Calculated properties

Experiment gives YBi2O4Cl (P4/mmm) an optical gap of 2.5 eV (from a Tauc plot that assumes an indirect gap, at an unstated temperature, by diffuse reflectance, on a powder). YBi2O4Cl (space group P4/mmm) was studied in HSE, where its calculated E_g equals 2.37 eV.
In experiments on AlNTi2 (P63/mmc), the band gap is 0 eV (MAX phase, a metal, no gap). Within r²SCAN, AlNTi2 (space group P63/mmc, no. 194) is found to have a calculated E_g of 0.00 eV.
As2Be2I2Si (space group P-4m2, no. 115) was studied in HSE06+D3, where its calculated E_g equals 1.77 eV.
Within evGW0, BBiO3 (space group P21/c, no. 14) is found to have a calculated E_g of 5.04 eV.
Within HSE, scheelite-type KO4Tc (space group I41/a, no. 88) is found to have a calculated E_g of 4.76 eV.
Within r2SCAN+rVV10, BeH2O2 (space group Aea2, no. 41) is found to have a calculated E_g of 6.33 eV.
RbCuH2 (space group P4/mmm) was studied in HSE, where its calculated E_g equals 1.99 eV.
La2Rh3Bi (space group R-3m) was studied in r2SCAN+rVV10, where its calculated E_g equals 0.00 eV.
InSbO4 (space group P2/c) was studied in HSE, where its calculated E_g equals 2.94 eV.
Within r²SCAN, Ge2In6O9Pt (space group Fm-3m, no. 225) is found to have a calculated E_g of 2.02 eV.
Be4N12P6S (space group P1, no. 1) was studied in HSE, where its calculated E_g equals 4.53 eV.
AlCuSiTe4 (space group I-4, no. 82) was studied in DD-r2SCANH with spin-orbit coupling, where its calculated E_g equals 0.99 eV.
Within HSE, HfSeS (space group P2/m) is found to have a calculated E_g of 1.48 eV.
MoSi2-type PdTi2 was studied in r²SCAN, where its calculated E_g equals 0.00 eV.
Measurements on GaLiSe2 (I-42d) find a band gap of 3.3 eV (powder, diffuse reflectance). chalcopyrite GaLiSe2 was studied in HSE06+D3, where its calculated E_g equals 3.37 eV.
CdF6Sn (space group R-3, no. 148) was studied in an optimally tuned hybrid with spin-orbit coupling, where its calculated E_g equals 9.17 eV.
Experiment gives Ge2In2O7 (C2/m) a band gap of 4.43 eV. Within HSE, cubic Ge2In2O7 is found to have a calculated E_g of 3.09 eV.
In experiments on O4Sr2Ti (I4/mmm), the band gap is 3.5 eV (powder, UV-Vis against BaSO4). Within r²SCAN, Ruddlesden-Popper O4Sr2Ti (space group I4/mmm, no. 139) is found to have a calculated E_g of 2.43 eV.
Mg3O6Te (space group R3, no. 146) was studied in HSE, where its calculated E_g equals 5.04 eV.
Within r²SCAN, Li2Be3SiN4 (space group P-3m1) is found to have a calculated E_g of 4.32 eV.
B2CaO4 (space group Pbcn, no. 60) was studied in DD-r2SCANH, where its calculated E_g equals 9.25 eV.
BaBi2Mg2 (space group P-3m1, no. 164) was studied in HSE, where its calculated E_g equals 1.07 eV.
Within HSE06 with spin-orbit coupling, MgO4Te (space group Cmmm, no. 65) is found to have a calculated E_g of 2.78 eV.
C3MgO9Zn2 (space group C2/c, no. 15) was studied in an optimally tuned hybrid with spin-orbit coupling, where its calculated E_g equals 8.06 eV.
I2La2P (space group P-3m1, no. 164) was studied in vdW-DF-cx, where its calculated E_g equals 0.00 eV.
Ga2SSe2 (space group Cc, no. 9) was studied in HSE, where its calculated E_g equals 2.70 eV.
Cl4HoNa (space group P2/c, no. 13) was studied in r2SCAN+rVV10 (remark: 4f levels left out), where its calculated E_g equals 5.33 eV.
Within HSE, BaSb2O6 (space group P-31m) is found to have a calculated E_g of 4.83 eV.
Within HSE, AlO3Y (space group Pnma, no. 62) is found to have a calculated E_g of 7.36 eV.
Sr3GeO5 (space group P4/ncc) was studied in HSE, where its calculated E_g equals 4.63 eV.
Within HSE, H7IrMg2 (space group R-3m, no. 166) is found to have a calculated E_g of 5.09 eV.
Within r2SCAN+rVV10, AsCa2Cl (space group R-3m, no. 166) is found to have a calculated E_g of 1.60 eV.